DFT results

Q: What does GGA-PBEsol give for Cr₂O₈PbSr (space group I4̄m2, no. 119)?
A: The harmonic average of the effective mass of holes over crystal directions is 1.848 m_0, the Voigt–Reuss–Hill shear modulus is 18.72 GPa, the E_VRH is 51.23 GPa, the elastic stiffness coefficient c11 is 111.1 GPa and the elastic stiffness coefficient c12 is 18.30 GPa.

Q: What does GGA-PBEsol give for Al₆C₃N₂ (space group R3̄m, no. 166)?
A: The volume is 11.2 A^3/atom.
In experiments on it, the volume is 11.08 Å³/atom (diffraction).

Q: What does DFT-LDA give for SiTi₃ (space group Fm3̄m, no. 225)?
A: The net spin moment is 0.19 μ_B/atom.

Task: estimate the r2SCAN meta-GGA result for Cs2UO2Cl4 (space group C2/m) (remark: doubtful).
Answer: harmonic average of the effective mass of holes over crystal directions 6.435 m_0

Task: estimate the PBEsol+SOC result for Mg₃Ni₁₂W (space group P4/mmm, no. 123).
Answer: mean density of states in a window of roughly ±0.4 eV centred on EF 0.991 states/eV per atom, maximum spin magnetic moment on a single atom 0.405 μB and largest orbital moment magnitude on any atom 0.039 μB

Task: estimate the GFN1-xTB (tight binding) result for laitakarite (Bi₄Se₃) (+2.4% uniaxial strain along [11-20]).
Answer: E_strain 2.428 meV atom⁻¹ and uniaxial stress (tension positive) 1.194 GPa

Task: estimate the HSE06 hybrid DFT result for Hg₂S₂SeZn (space group I4mm, no. 107) (on the lattice of Cd2ZnS2Se).
Answer: computed energy gap 0.00 eV

Task: estimate the r2SCAN+rVV10 result for H₈N₂Pb₄S₂ (space group C2/c, no. 15) (on the lattice of Sn4H8N2S2).
Answer: average electron effective mass 0.58 m_0

Task: estimate the PET-OMat-S+D3(BJ) (machine-learned potential) result for Br₄Cl₂Cs₂S (space group I4/mmm, no. 139).
Answer: bulk modulus 13 GPa

Q: What does r2SCAN meta-GGA give for Ag₄Ba₂CuGe₃ (space group P4̄m2, no. 115)?
A: The computed energy gap is 0.00 eV.

Task: estimate the r2SCAN+D3(BJ) result for F₃Kr (space group P2₁/c, no. 14).
Answer: volume 16.2 A^3/atom

Task: estimate the PBEsol+DMFT result for FeP₂Ru (space group P2₁/m, no. 11) (+1% biaxial strain in the (001) plane).
Answer: largest long-lived d-shell local moment in the paramagnetic state 0.302 μB, max. d-shell μ_inst 1.650 μB and ratio of the quasiparticle effective mass to the band mass 1.409

Task: estimate the MACE-MPA-0 (machine-learned potential) result for Ag₂MnSb₂Se₆ (space group C2/m, no. 12).
Answer: Voigt–Reuss–Hill shear modulus 12.92 GPa, E_VRH 34.99 GPa, Poisson's ratio (Hill) 0.354, polycrystalline P-wave velocity 3.068 km s⁻¹, polycrystalline transverse sound velocity 1.459 km s⁻¹ and elastic-constant Debye temperature TD 168.1 K

Task: estimate the evGW0@r2SCAN result for AlAsIn₃P₃ (space group Amm2, no. 38).
Answer: computed energy gap 1.54 eV

Q: What does GGA-PBEsol give for AlCoIrNi (space group Pmmm, no. 47)?
A: The net spin moment is 0.36 μ_B/atom.

Task: estimate the r2SCAN meta-GGA result for AlGaRh₂Ti₂ (space group P6̄m2, no. 187).
Answer: heat of formation -0.81 eV per atom

Q: What does BEEF-vdW give for GeMn₄SiV₂ (space group P4/mmm, no. 123)?
A: The heat of formation is -0.28 eV per atom.

Task: estimate the HSE06 hybrid DFT result for AlLiPdSc (space group F4̄3m, no. 216) (on the lattice of ScNiLiAl).
Answer: bulk modulus 138 GPa

Task: estimate the LAK result for ScAlN2 (space group Cm).
Answer: volume 10.1 A^3/atom

Task: estimate the EAM (force field) result for L12-ordered Fe₃Pt (+1% biaxial strain in the (111) plane).
Answer: E_strain 2.109 meV atom⁻¹ and average in-plane stress (tensile positive) 2.767 GPa

Task: estimate the PET-OMat-S (machine-learned potential) result for CuInNiZr (space group F4̄3m, no. 216) (remark: without LO-TO splitting).
Answer: highest optical phonon frequency at Γ 192 cm⁻¹

Task: estimate the r2SCAN+rVV10 result for Mn₅Mo₂ (space group I4/mmm, no. 139) (remark: doubtful).
Answer: computed energy gap 0.00 eV

Q: What does PBEsol+DMFT give for NiAuSn2 (space group P21/m)?
A: The largest long-lived d-shell local moment in the paramagnetic state is 0.020 μB, the max. d-shell μ_inst is 0.947 μB and the ratio of the quasiparticle effective mass to the band mass is 1.094.

Q: What does GGA-PBEsol give for O₃TiV (space group R3c, no. 161)?
A: The computed smallest direct gap is 0.515 eV.

Task: estimate the PET-OMat-S (machine-learned potential) result for HfNTi (space group P4/nmm, no. 129).
Answer: heat of formation -1.26 eV per atom

Task: estimate the r2SCAN meta-GGA result for Cu₃Ti₃W (space group R3m, no. 160).
Answer: mean density of states in a window of roughly ±0.2 eV centred on EF 0.856 states/eV per atom

Q: What does r2SCAN meta-GGA give for As₂Ga₃P (space group C2/c, no. 15) (remark: doubtful: it includes the strain energy of another functional's geometry)?
A: The energy difference ΔE with respect to the C2/m arrangement having 56% dissimilar-atom pairs is -1.222 meV atom⁻¹.

Task: estimate the vdW-DF2 result for Br₂Cl₂Li₂Mg (space group Cmmm, no. 65).
Answer: bulk modulus 25 GPa

Task: estimate the GGA-PBEsol result for C₂Hf₃O₂Ti (space group P3̄m1, no. 164).
Answer: mean density of states in a window of roughly ±0.4 eV centred on EF 0.262 states/eV per atom

Task: estimate the HSE06 hybrid DFT result for AlKSe₂ (space group I4/mcm, no. 140) (-1.2% biaxial strain in the (001) plane).
Answer: computed smallest direct gap 3.989 eV, median optical transition energy E_med 7.252 eV, E_strain 1.370 meV atom⁻¹ and average in-plane stress (tensile positive) -0.673 GPa

Task: estimate the GGA-PBEsol result for TlGeP (space group P3m1).
Answer: bulk modulus 56 GPa

Task: estimate the GGA-PBEsol result for Mg2Pb2ZnSe5 (space group Imm2).
Answer: average electron effective mass 0.56 m_0